Simulation summary

Formula; Symmetry; System; experimental value; Method; Result
Na3AgSe2; R-3c; -; -; r²SCAN; formation energy per atom -0.98 eV/atom
Li2MnTeO6; Pnn2; -; -; GGA-PBE; "largest atomic magnetic moment 2.36 Bohr magnetons; J_s 0.00 T; energy change from FM to the most stable non-FM ordering -9 meV per magnetic atom"
BaCuSb2; P4/nmm; -; -; r²SCAN; "density ρ 6.33 g/cm^3; energy relative to the most stable decomposition products 48 meV per atom; crystal binding energy relative to isolated atoms 3.38 eV/atom; total density of states (TDOS) at E_F 0.48 per eV per atom"
beta-tricalcium dinitride; -; gap: G0W0, wavelength: 589, thickness: 500; -; r²SCAN with independent particles and G0W0's gap; "spread of the absorption onset energy E_onset between polarisations 0.03 eV; α(589 nm) 3.46 per μm; maximum theoretical power conversion efficiency (PCE) of a solar absorber layer 500 nm thick 21.9 %; independent-particle electronic dielectric constant 5.61"
caesium hexafluorohafnate; P63mc; -; -; HSE; theoretical minimum vertical gap between the valence and conduction bands 9.53 eV
FrTaCl6; F-43m; -; -; HSEsol; theoretical band-gap energy 4.10 eV
vanadium(II) oxide; P63/mmc; -; -; r²SCAN; "largest atomic magnetic moment 2.32 Bohr magnetons; J_s 1.66 T"
Bi25O24Cl27; P1; -; -; r²SCAN+rVV10; incompressibility 33 GPa
MoOsIr; P21/m; -; -; r²SCAN; −ΔE for reaction with Fe(s) 0.03 eV/atom
TlCu7Se4; Cm; -; -; r²SCAN; formation energy per atom -0.18 eV/atom
Rb3SiS3; C2/m; -; -; r²SCAN+rVV10; volume per atom 29.8 Å³ per atom
Mg(BF4)(HF2); Cmme; -; -; r²SCAN+rVV10; total magnetic moment per atom 0.00 Bohr magnetons per atom
Li2RhPb; F-43m; -; -; PBEsol, Reuss's bound at 300 K; bulk modulus in the Reuss approximation at 300 K calculated with the PBEsol functional 73 GPa
quadruple perovskite LaCu3Fe4O12; -; -; -; r²SCAN; theoretical band-gap energy 0.00 eV
CIPS (copper indium phosphorus sulfide); Cc; -; -; r²SCAN; formation energy per atom -0.45 eV/atom
NiCrO4; Cmcm; -; -; r²SCAN+U; energy of bipolar splitting 0.00 eV
EuSbSiO6; P312; -; -; r²SCAN; formation energy per atom -2.50 eV/atom
Sc2Ni3Si4; Cmce; -; -; GGA-PBE; formation energy per atom -0.77 eV/atom
CuTeCl; P4122; -; CuTeCl (I41/amd): optical gap = 1.4 eV (single crystal, 298 K, spectral reflectance); r²SCAN+rVV10; theoretical band-gap energy 0.98 eV
Gd6WO12; R-3; -; -; r²SCAN+U; density ρ 8.18 g/cm^3
KCuAs; P63/mmc; -; -; r²SCAN; "shear modulus G 19 GPa; Young's modulus E 49 GPa"
Cr2UO6; P-31m; -; -; r²SCAN+rVV10; "largest atomic magnetic moment 2.28 Bohr magnetons; J_s 0.00 T; energy change from FM to the most stable non-FM ordering -52 meV per magnetic atom"
FeCr(BO3)2; R-3; -; -; Slack's formula on r²SCAN+U's elastic constants; Slack-model lattice thermal conductivity κ_L at 300 K 23.4 W/m-K
PbZnF6; R-3; -; volume = 13.86 Å³/atom (diffraction); r²SCAN+rVV10; volume per atom 13.3 Å³ per atom